Computed values

According to GW (G0W0 from PBE), Al3BN2P2 (P-4m2) has a theoretical smallest direct gap of 1.271 eV.
At the r²SCAN level, C4NbSi2Ta (P3m1) shows an E_f of 0.01 eV/atom.
According to r²SCAN0, PNO (P32) (remark: doubtful: it includes the strain energy of another functional's geometry) has a ΔE relative to I212121 of 24.26 meV/atom.
According to MACE-MPA-0 (machine-learned potential), Ba2HfZrP4 (P2/m) has a bulk elastic modulus of 71 GPa.
According to HSE06, S2SeTe3Zr3 (R3) (remark: doubtful: it includes the strain energy of another functional's geometry) has an E_f of -1.36 eV/atom.
According to PBEsol, In2GaAsSb2 (I-4m2) (remark: without LO-TO splitting) has a highest-frequency Γ mode without LO–TO splitting of 210 cm^-1.
At the TM level, Ba2O6SeSr (Fm-3m) (with the lattice vectors of Ba2CaSeO6) shows a theoretical smallest direct gap of 3.488 eV.
At the M11 level, CdO2Rb2 (I4/mmm) shows a theoretical smallest direct gap of 7.785 eV.
According to HSE06, Mg4SSeTe2 (Cm) (remark: without LO-TO splitting) has a highest-frequency Γ mode without LO–TO splitting of 336 cm^-1.
At the PBEsol level, AsLaPRh2 (I4mm) shows an intrinsic resistivity at 300 K of 76.2 μΩ cm.
According to TM, GaHfRh4Zn2 (P4/mmm) has an E_f of -0.79 eV/atom.
According to HSE06+D3, mercury oxide (P3_221) (+1.6% axial strain in the [0001] direction) has a cell volume per atom of 17.4 Å3/atom. In the lab, unstrained HgO (Imm2) shows a volume of 16.13 Å³/atom (diffraction).